Formula	Symmetry	Case	Method	Remark	Result	expt.
VPt2Ga	P63/mmc	-	r²SCAN	-	calculated energy gap 0.0 eV	-
ordered Sn0.5Ge0.5Te	-	ultrathin sheet	vdW-DF2	doubtful	CBM depth below vacuum 4.3 eV	-
Cr6CuPt	#115	2:2 superlattice	SevenNet-0 (machine-learned potential)	-	formation energy 0.0 eV atom⁻¹	-
ordered IrCoSi0.5Ge0.5	#129	2:2 superlattice	r²SCAN	doubtful: the cells may be in different spin or electronic states, so their differences needn't come from the stated change	magnetization M 0.6 μ_B/atom	-
MgAt2	#122	-	HSE	-	a 6.907 Å; c 12.13 Å; mass per unit volume 5.100 g/cm^3; average nearest-neighbor distance 2.843 Å; average nearest-neighbor distance around Mg (CN = 4) 2.843 Å	-
PdCu3	#139	-	DFT-LDA	doubtful: it includes the strain energy of another functional's geometry	formation energy -0.1 eV atom⁻¹	-
MgTe	#225	-	r²SCAN	doubtful: two programs disagree under PBEsol	extinction coefficient κ (λ = 193 nm) 2.781	-
SrRhNiBiSb	#129	1:1 superlattice	r²SCAN	-	mean atomic volume 22 Å³ per atom	-
Ti2Nb2MoCo3	#99	2:2 superlattice	PET-OMat-S (machine-learned potential)	-	elastic Debye temperature θD 347.5 K	-
ordered Pt3Al0.5Ga0.5	#166	2:2 superlattice	PET-MAD-S 1.6 (machine-learned potential)	-	mean atomic volume 15 Å³ per atom	-
ZnCd5S2Te4	#156	-	PET-OMat-S+D3(BJ) (machine-learned potential)	-	formation energy -0.4 eV atom⁻¹	-
Ti6AlSn	#164	2:2 superlattice	r²SCAN	-	formation energy -0.3 eV atom⁻¹	-
Cr2TiTe2Se2	Cm	1 + 1 superlattice	vdW-DF2	doubtful: it includes the strain energy of another functional's geometry	formation energy -0.4 eV atom⁻¹	-
Mg4RhNi2Ag	#166	-	PET-OMat-S (machine-learned potential)	-	c44 21.65 GPa; ω_max(Γ) of the simulation cell 295.8 cm-1; Hill-averaged Poisson ratio 0.386; polycrystalline longitudinal sound velocity 4.497 km/s; transverse sound velocity vt of the polycrystalline aggregate 1.938 km/s; elastic Debye temperature θD 262.1 K	-
MgAlB4	#191	2:2 superlattice	OFR2	-	mean atomic volume 9 Å³ per atom	-
ordered Zn0.5Cd0.5Se	#160	1:1 superlattice	HSE	-	calculated energy gap 1.7 eV	Zn0.5Cd0.5Se (alloy, F-43m): band gap 2.1 eV (experimental value quoted from Adachi's 2009 compilation)